Simulation summary

PBEsol+D3(BJ) gives monoclinic ordered In0.5Ga0.5Se (Cm, no. 8) (remark: doubtful: it relaxed to a cell whose proportions differ from the given one's by over 8%) a mean atomic volume of 23.0 A^3/atom.

PBEsol gives monoclinic BiSbSTe2 (Cm, no. 8) a mean atomic volume of 29.8 A^3/atom.

SevenNet-l3i5 (machine-learned potential) predicts that monoclinic TaWMoP3 (Pm, no. 6) has a mean atomic volume of 15.1 A^3/atom.

PET-OMAD-S (machine-learned potential) predicts that half-Heusler LiZnAs (F-43m) has a mean atomic volume of 16.9 A^3/atom.

r2SCAN gives monoclinic Ag2Ni3Sn2 (Cm, no. 8) a mean atomic volume of 16.6 A^3/atom.

PBE gives trigonal tantalum hemicarbide (Ta2C) (P-31m, no. 162) a mean atomic volume of 13.9 A^3/atom. When Ta2C (P-3m1) is measured, the volume is 13.77 Å³/atom (293 K, diffraction).

RPBE predicts that trigonal V2NbB3 (P-3m1, no. 164) has a mean atomic volume of 10.8 A^3/atom.

PBEsol gives orthorhombic ordered Hf0.25Ti0.75 (Imm2, no. 44) a mean atomic volume of 17.9 A^3/atom.

MEAM (force field) gives monoclinic MnFe3 (C2/m, no. 12) a mean atomic volume of 11.9 A^3/atom.

PBE gives orthorhombic Fe3Co2Pd (Cmmm, no. 65) a mean atomic volume of 12.4 A^3/atom.

PET-OMAD-S+D3(BJ) (machine-learned potential) gives Al2Ga2Te2SeS (P3m1) a mean atomic volume of 25.1 A^3/atom.

PET-OMAD-S (machine-learned potential) gives rhombohedral NaInS2 (R-3m, no. 166) a mean atomic volume of 20.8 A^3/atom. Experiment gives it a volume of 20.76 Å³/atom (diffraction).

LDA gives monoclinic AgP2BiSe6 (P2_1, no. 4) a mean atomic volume of 26.0 A^3/atom. Experiment gives AgP2BiSe6 (R-3) a volume of 25.30 Å³/atom (293 K, diffraction).

PBEsol gives tetragonal Fe2PtPd (I4/mmm, no. 139) a mean atomic volume of 13.3 A^3/atom.

WC gives trigonal Na2LiF3 (P-3m1, no. 164) a mean atomic volume of 11.1 A^3/atom.

LDA predicts that monoclinic ordered Hf0.5Zr0.5Br2Cl2 (P2, no. 3) has a mean atomic volume of 27.4 A^3/atom.